First-principles data

Calculations on HfZr3O8 (space group P-42m) with RPBE yield an ε_∞ (isotropic average) of 5.403, a n_∞ (orientational average) of 2.324 and an optical anisotropy Δn (n_e − n_o) of -0.118.
With PBEsol, we obtain for orthorhombic BiTlBr4 (space group Cmmm) (remark: doubtful) an ε_∞ (isotropic average) of 5.159 and a n_∞ (orientational average) of 2.271.
With PBE, we obtain for orthorhombic CaBr2 an ε_∞ (isotropic average) of 3.283 and a n_∞ (orientational average) of 1.812.
With LDA, we obtain for ZrHfS4 (space group Pmmn) (remark: doubtful) an ε_∞ (isotropic average) of 15.72 and a n_∞ (orientational average) of 3.965.
Calculations on trigonal CaSb2O6 (space group P-31m) (with the lattice vectors of PbSb2O6) with PBEsol yield an ε_∞ (isotropic average) of 3.643, a n_∞ (orientational average) of 1.909 and an optical anisotropy Δn (n_e − n_o) of -0.234.
Calculations on ZnTe (ε_biax = -0.5% in the (001) plane) with PBE (remark: doubtful) yield an ε_∞ (isotropic average) of 9.044 and a n_∞ (orientational average) of 3.007. When unstrained ZnTe (F-43m) is measured, the electronic permittivity is 7.28. When unstrained ZnTe (cubic, point group -43m, F-43m) is measured, the refractive index is 3.01 (single crystal, at 616 nm).
Calculations on YSc2InN4 (space group I-4m2) with PBEsol (remark: doubtful) yield an ε_∞ (isotropic average) of 10.60 and a n_∞ (orientational average) of 3.255.
Calculations on tetragonal VAlO4 (space group P-421m) with PBEsol (remark: doubtful) yield an ε_∞ (isotropic average) of 10.06 and a n_∞ (orientational average) of 3.171.
Calculations on YScSi2O7 (space group C2) (+3.6% biaxial strain in the (001) plane) with r²SCAN+D3(BJ)-ATM yield an ε_∞ (isotropic average) of 3.231 and a n_∞ (orientational average) of 1.798.
With PBEsol, we obtain for tetragonal Bi2Ca4O (space group I4/mmm) (under uniaxial strain of -3% in the [001] direction) (remark: doubtful) an ε_∞ (isotropic average) of 11.58 and a n_∞ (orientational average) of 3.403.
With PBEsol, we obtain for monoclinic GeSiAs2O (space group Cc) (remark: doubtful) an ε_∞ (isotropic average) of 11.06 and a n_∞ (orientational average) of 3.325.
Calculations on rocksalt CaSe (space group Fm-3m) with LDA yield an ε_∞ (isotropic average) of 6.037, a n_∞ (orientational average) of 2.457 and an optical anisotropy Δn (n_e − n_o) of 0.000. When CaSe (Fm-3m) is measured, the electronic permittivity is 5.1 (rock-salt) and the refractive index is 2.245 (at 656 nm).
With PBEsol, we obtain for orthorhombic GaAlSc2N4 (space group Pmmm) (remark: doubtful) an ε_∞ (isotropic average) of 11.24 and a n_∞ (orientational average) of 3.353.
With LDA, we obtain for rocksalt SrSe (space group Fm-3m) an ε_∞ (isotropic average) of 5.562, a n_∞ (orientational average) of 2.358 and an optical anisotropy Δn (n_e − n_o) of 0.000. As measured, SrSe (Fm-3m) has an electronic permittivity of 4.24 and a refractive index of 2.22 (at 589 nm).
Calculations on ZnSe (ε_biax = +1% in the (111) plane) with PBE (remark: doubtful) yield an ε_∞ (isotropic average) of 7.446 and a n_∞ (orientational average) of 2.729. As measured, unstrained ZnSe (F-43m) has a refractive index of 2.66 (at 588 nm). As measured, unstrained ZnSe (cubic, F-43m) has an electronic permittivity of 5.9.
With PBEsol, we obtain for rocksalt GaN an ε_∞ (isotropic average) of 8.133, a n_∞ (orientational average) of 2.852 and an optical anisotropy Δn (n_e − n_o) of 0.000. In experiments on GaN (P63mc), the electronic permittivity is 5.3. In experiments on GaN (wurtzite, P63mc), the refractive index is 2.3 (at 1550 nm).
Calculations on rhombohedral HfSiC2 (space group R3m) with PBEsol (remark: doubtful) yield an ε_∞ (isotropic average) of 12.39 and a n_∞ (orientational average) of 3.520.
Calculations on rocksalt LiCl with PBE+D3 yield an ε_∞ (isotropic average) of 2.999, a n_∞ (orientational average) of 1.732 and an optical anisotropy Δn (n_e − n_o) of 0.000. Experimentally, it has an electronic permittivity of 2.75 (optical) and a refractive index of 1.662 (at 589 nm, 298 K).
Calculations on WMoS2Se2 (space group P-6m2) (-1% biaxial strain in the (0001) plane) with PBE+D3(BJ) (remark: doubtful) yield an ε_∞ (isotropic average) of 13.28.
Calculations on trigonal Ca2AsCl (space group P3m1) (ε_biax = +1.5% in the (0001) plane) with LDA yield an ε_∞ (isotropic average) of 5.210.
Calculations on hexagonal Al2ScN3 (space group P63mc) (with the lattice vectors of GaAl2N3) with AM05 yield an ε_∞ (isotropic average) of 5.495, a n_∞ (orientational average) of 2.344 and an optical anisotropy Δn (n_e − n_o) of -0.015.
Calculations on trigonal AlGa5P6 (space group P3m1) (ε_biax = +1% in the (0001) plane, all other strains zero) with PBE (remark: doubtful) yield an ε_∞ (isotropic average) of 10.11.
Calculations on AlN (space group F-43m) (+1.6% biaxial strain in the (110) plane, other dimensions held) with PBE+D3(BJ) yield an ε_∞ (isotropic average) of 4.651 and a n_∞ (orientational average) of 2.157. Measurements on unstrained AlN (P63mc) find a refractive index of 2.15 (infrared). Measurements on unstrained AlN (zinc blende, F-43m) find an electronic permittivity of 4.2.
With PBEsol, we obtain for monoclinic ZnCdMgO3 (space group Cm) (remark: doubtful) an ε_∞ (isotropic average) of 4.988.
Calculations on ScAlN2 (space group P3m1) with PBE yield an ε_∞ (isotropic average) of 5.848.
With PBEsol, we obtain for orthorhombic Al4PAs3 (space group Amm2) (remark: doubtful) an ε_∞ (isotropic average) of 9.187 and a n_∞ (orientational average) of 3.031.
With PBEsol, we obtain for orthorhombic Al4GaSb5 (space group Imm2) (ε_biax = +1.5% in the (100) plane, all other strains zero) (remark: doubtful) an ε_∞ (isotropic average) of 13.66 and a n_∞ (orientational average) of 3.697.
With PBEsol, we obtain for trigonal ZnHgMgS3 (space group P3m1) (ε_biax = -2.4% in the (0001) plane) (remark: doubtful) an ε_∞ (isotropic average) of 6.609 and a n_∞ (orientational average) of 2.571.
Calculations on tetragonal HfSi5N8 (space group I-4) with r²SCAN yield an ε_∞ (isotropic average) of 4.922.
With PBEsol, we obtain for cubic Zn4Te3S (space group P-43m) (ε_biax = -2.4% in the (001) plane) (remark: doubtful) an ε_∞ (isotropic average) of 8.588.
Calculations on Ca3S2Se (space group P-6m2) with LDA yield an ε_∞ (isotropic average) of 5.531, a n_∞ (orientational average) of 2.352 and an optical anisotropy Δn (n_e − n_o) of 0.066.
Calculations on cubic BSb (space group F-43m) with PBE+D3(BJ) yield an ε_∞ (isotropic average) of 11.24.